[DFT (PBEsol)] scheelite WSrO₄: static dielectric constant = 9.4; vs experimental value: static permittivity = 7.9 (ceramic, microwave frequency)
[B3LYP] alpha-TeO₂ (space group P4₁2₁2): electronic permittivity = 4.42; vs experimental value: electronic permittivity = 5.38 (alpha, tetragonal paratellurite, single crystal, along c, 300 K, FT-IR reflectance)
[B3LYP] LiZnP (space group F-43m): theoretical least direct gap = 2.55 eV
[HSE06 hybrid DFT] cobalt boride (Co₂B) (space group I4/mcm): formation energy = -0.04 eV/atom
[r2SCAN0] ceria (CeO₂) (space group Fm-3m): electronic permittivity = 5.34; vs experimental value: electronic permittivity = 5.31 (single crystal, transmissivity and reflectivity)
[rVV10] tetragonal zircon VBiO₄: elastic constant C33 = 256 GPa, elastic constant C44 = 33.5 GPa, elastic constant C66 = 8.0 GPa
[DFT (PBE)] rutile NiF₂: spin moment of Ni = 1.61 μB; vs experimental value: ordered moment = 2 μB (tetragonal, for Ni, 23 K)
[HSEsol] Heusler TiCo₂Si: spin moment of Co = 1.35 μB, spin moment of Ti = 0.32 μB
[PBE0] Heusler SnNiCu₂: net magnetic moment = 0.00 μB/atom
[optB88-vdW] titanium sulfide (TiS₃) (space group P2₁/m): lattice constant a = 5.018 Å, lattice constant b = 3.415 Å, lattice constant c = 8.860 Å, cell angle β = 97.05 degrees; vs experimental value: a = 4.973, b = 3.405, c = 8.815 Å (powder XRD at room temperature, on the paper's own axes)
[LAK] cerium telluride (CeTe₃) (space group Cmcm): volume = 34.5 Å³/atom; vs experimental value: CeTe3 (Ama2): volume = 31.13 Å³/atom (diffraction)
[r2SCAN+rVV10 with independent particles and G0W0's gap] NaCl-type RbBr, geometry: r2SCAN-rVV10: electronic permittivity = 2.33; vs experimental value: electronic permittivity = 2.33 (rock-salt, square of optical refractive index)
[DFT (PBE)] cubic InP (space group F-43m): static dielectric constant = 15.1; vs experimental value: static permittivity = 12.56 (neither constant stress nor constant strain)
[DFT (PBE)] In₄Ba₅Te₄S₇ (space group Imm2): lattice constant a = 4.421 Å, lattice constant b = 39.710 Å, lattice constant c = 7.467 Å; vs experimental value: a = 4.376, b = 39.11, c = 7.345 Å (293 K, diffraction, on the paper's own axes)
[DFT (PBE)] cadmium phosphide (CdP₄) (space group P2₁/c): formation energy = -0.10 eV/atom
[revTPSS] CdCl2-type NiCl₂ (remark: it relaxed far from the starting structure): formation energy = -0.67 eV/atom; vs experimental value: formation enthalpy = -75.5 kcal/mol (298 K)